Q: What does DFT (r2SCAN) give for monoclinic Ag<sub>2</sub>In<sub>6</sub>Ga<sub>2</sub>As<sub>7</sub>Te<sub>3</sub> (C2)?
A: The modulus of rigidity is 22 GPa and the elastic modulus (E) is 59 GPa.

Task: estimate the hybrid DFT (HSE06) result for monoclinic Al<sub>2</sub>H<sub>6</sub>B<sub>3</sub>C<sub>3</sub>P<sub>5</sub>O<sub>20</sub> (P2<sub>1</sub>).
Answer: calculated VBM–CBM gap 6.45 eV

Q: What does DFT (r2SCAN) give for orthorhombic Ba<sub>4</sub>Ni<sub>3</sub>O<sub>10</sub> (Cmce)?
A: The calculated VBM–CBM gap is 0.75 eV.

Q: What does DFT (r2SCAN) give for an orthorhombic Li<sub>2</sub>BiSbO<sub>6</sub>(012) slab (Pnn2) (remark: may be polar)?
A: The E<sub>surf</sub> is 1.13 J/m^2.

Q: What does DFT (r2SCAN) give for rhombohedral Zn<sub>7</sub>BeTeSe<sub>7</sub> (R3m)?
A: The magnetization M is 0.00 μB per atom.

Q: What does DFT (r2SCAN) give for a baddeleyite-type tantalum oxynitride(11-1) slab?
A: The ionization potential (IP) is 6.54 eV.

Q: What does a fit to the RPA's screening (on r2SCAN's bands) give for orthorhombic B<sub>10</sub>O<sub>9</sub>N<sub>4</sub> (Amm2)?
A: The inverse screening length is 1.31 Å⁻¹.

Q: What does DFT (r2SCAN) give for orthorhombic DyGaO<sub>3</sub> (dysprosium orthogallate) (Fddd)?
A: The ΔE<sub>f</sub> is -3.02 eV/atom.

Q: What does DFT-PBEsol give for orthorhombic Sn<sub>2</sub>WO<sub>5</sub> (Cmcm)?
A: The ΔE<sub>f</sub> is -1.67 eV/atom.

Task: estimate the DFT (LDA) result for a tetragonal V<sub>3</sub>RuSi<sub>8</sub>(113) slab (P4/mmm).
Answer: E<sub>vac</sub> − E<sub>F</sub> 4.70 eV

Task: estimate the r2SCAN+rVV10 result for a tetragonal MoZn<sub>4</sub>In<sub>7</sub>Sn<sub>4</sub>Sb<sub>16</sub>(110) slab (P-4).
Answer: E<sub>surf</sub> 0.66 J/m^2

Task: estimate the DFT (r2SCAN) result for cubic TaMnSb (F-43m).
Answer: ρ<sub>calc</sub> 10.79 g/cm^3, decomposition energy ΔE<sub>d</sub> (compound minus competing phases) 156 meV per atom, cohesive energy 4.62 eV/atom and N(E<sub>F</sub>) 0.31 per eV per atom

Q: What does DFT (r2SCAN) give for an orthorhombic Pd<sub>19</sub>Tl<sub>5</sub>(001) slab (Pmm2) (remark: on the Pd5Tl side of (001), next to Pd)?
A: The r²SCAN barrier height E<sub>b</sub> for dissociative chemisorption of gaseous H<sub>2</sub>O is 0.24 eV, the activation barrier E<sub>a</sub> for H<sub>2</sub>O(ads) dissociation calculated with the r2SCAN functional is 0.70 eV, the E<sub>TS</sub> for H<sub>2</sub>O dissociation in r2SCAN is 0.24 eV and the final-state energy for H<sub>2</sub>O dissociation onto adjacent sites (r2SCAN) is -0.33 eV.

Task: estimate the DFT (r2SCAN) result for hexagonal ordered NiGa<sub>0.5</sub>Al<sub>0.5</sub> (P-6m2).
Answer: ρ<sub>calc</sub> 6.44 g/cm^3, decomposition energy ΔE<sub>d</sub> (compound minus competing phases) 81 meV per atom, cohesive energy 4.39 eV/atom and N(E<sub>F</sub>) 0.36 per eV per atom

Task: estimate the DFT (r2SCAN) result for a monoclinic Lu<sub>2</sub>Sc<sub>3</sub>O<sub>7</sub>(001) slab (Cm).
Answer: E<sub>surf</sub> 1.15 J/m^2

Q: What does hybrid DFT (HSE06) give for rhombohedral (H<sub>3</sub>O)NO<sub>3</sub> (nitric acid monohydrate) (R3)?
A: The calculated smallest direct gap is 5.89 eV.

Task: estimate the r2SCAN+rVV10 result for orthorhombic FeTe (iron telluride) (Cmc2<sub>1</sub>).
Answer: max. atomic moment 3.24 μ_B, magnetisation μ<sub>0M</sub> 0.00 T and E(lowest non-FM order) − E(FM) -241 meV per magnetic atom
When FeTe (P4/nmm) is measured, the ordered moment is 2 μB (for Fe).

Task: estimate the DFT (r2SCAN) result for tetragonal BaScO<sub>2</sub> (P4/nmm).
Answer: modulus of rigidity 23 GPa and elastic modulus (E) 54 GPa

Q: What does r2SCAN, averaged at 300 K, over all directions give for triclinic Ca<sub>4</sub>MgSn<sub>5</sub>F<sub>30</sub> (P-1)?
A: The direction-averaged hole mass is 35.97 m0.

Q: What does hybrid DFT (HSE06) give for SiB2S (I-42d)?
A: The calculated smallest direct gap is 1.99 eV.

Q: What does hybrid DFT (HSE06) give for trigonal Tl<sub>4</sub>V<sub>2</sub>O<sub>7</sub> (thallium pyrovanadate) (P-3m1)?
A: The calculated VBM–CBM gap is 3.26 eV.

Task: estimate the r2SCAN+U result for triclinic NiIn<sub>3</sub>V<sub>4</sub>O<sub>16</sub> (P-1).
Answer: bulk modulus 86 GPa

Q: What does DFT (r2SCAN) give for orthorhombic ordered Mg<sub>0.5</sub>Zn<sub>0.5</sub>As<sub>2</sub> (F222)?
A: The ΔE<sub>f</sub> is -0.29 eV/atom.

Task: estimate the an estimate of Ce³⁺'s light (r2SCAN+U ΔSCF and a learned potential's force constants) result for Cs2NaYBr6 (R-3m).
Answer: estimated Ce³⁺ Stokes shift 0.16 eV and estimated FWHM of each of the two Ce³⁺ emission bands at room temperature 154 meV

Task: estimate the DFT (r2SCAN) result for TaIr3Au2 (P-3m1).
Answer: modulus of rigidity 88.5 GPa and elastic modulus (E) 237 GPa

Task: estimate the r2SCAN+rVV10 result for the (001) surface of Cd4(SH)S3Br (P21/m).
Answer: E<sub>vac</sub> − E<sub>VBM</sub> (semilocal DFT) 7.05 eV and semilocal electron affinity χ = E<sub>vac</sub> − E<sub>C</sub> 5.14 eV

Task: estimate the r2SCAN, harmonic result for cubic BaIn<sub>2</sub>O<sub>4</sub> (Fd-3m).
Answer: r2SCAN-calculated lowest optical vibrational frequency at Γ (minus sign for imaginary modes) 100 cm⁻¹, highest Γ-point phonon frequency without LO-TO splitting (r2SCAN) 598 cm⁻¹, min. cell-doubling phonon freq. (r2SCAN, imaginary as negative) 41 cm⁻¹, largest-magnitude imaginary frequency in the r2SCAN phonon spectrum (shown as negative, 0 if none) 0 cm⁻¹, upper limit of the r2SCAN phonon spectrum 598 cm⁻¹ and average phonon frequency ⟨ω⟩ calculated with r2SCAN 278 cm⁻¹

Q: What does DFT (r2SCAN) give for Sc6SeS5 (C2/m)?
A: The ΔE<sub>f</sub> is -2.06 eV/atom.

Q: What does hybrid DFT (HSE06) give for tetragonal OsW<sub>11</sub>O<sub>36</sub> (P4mm)?
A: The volume per atom is 13.8 Å³ per atom.

Task: estimate the DFT (r2SCAN) result for monoclinic Pt<sub>14</sub>IrMoS<sub>16</sub> (Cm).
Answer: bulk modulus 155 GPa

Q: What does DFT (r2SCAN) give for MoGe2 (P4/nmm)?
A: The volume per atom is 15.8 Å³ per atom.
Experimentally, MoGe2 (Pnma) has a volume of 15.65 Å³/atom (diffraction).

Q: What does r2SCAN, initial state alone give for Sr10Sb2Te7 (I-4m2) (element: Sb)?
A: The mean initial-state E<sub>B</sub>(Sb 3d5/2) is 526.10 eV and the maximum Sb 3d5/2 BE difference between sites (initial-state estimate) is 0.00 eV.